(11-1)-oriented Ba2Ca3Si2N6 surface (space group #15) by DFT (r2SCAN) -> ionization potential 2.2 eV
K16Mo7O29 (space group #6) by DFT (r2SCAN) -> density ρ 2.91 g/cc, formation energy with respect to competing phases 50 meV atom⁻¹, E_coh per atom 4.79 eV/atom
Ca2Fe10O17 (space group #150) by r2SCAN+U -> modulus of rigidity (G) 61 GPa, Young's modulus of elasticity 161 GPa
(101)-oriented TbZr2Te4 surface (space group #12) by PET-MAD -> adsorption energy of intact NH3 from a machine-learned potential, with geometries optimized by the same potential -1.09 eV
W7Tc5Zn2Si22 (space group #65) by DFT (PBEsol) -> modulus of rigidity (G) 178 GPa, Young's modulus of elasticity 424 GPa
NiSn (space group #194) by DFT (r2SCAN) -> mean atomic volume 17 Å³/atom [lab value: volume = 18.18 Å³/atom (diffraction)]
titanium tritelluride (space group #11) by vdW-DF-cx -> ΔEf -0.5 eV/atom
Cu3Te2 (space group #11) by DFT (r2SCAN) -> mean atomic volume 20 Å³/atom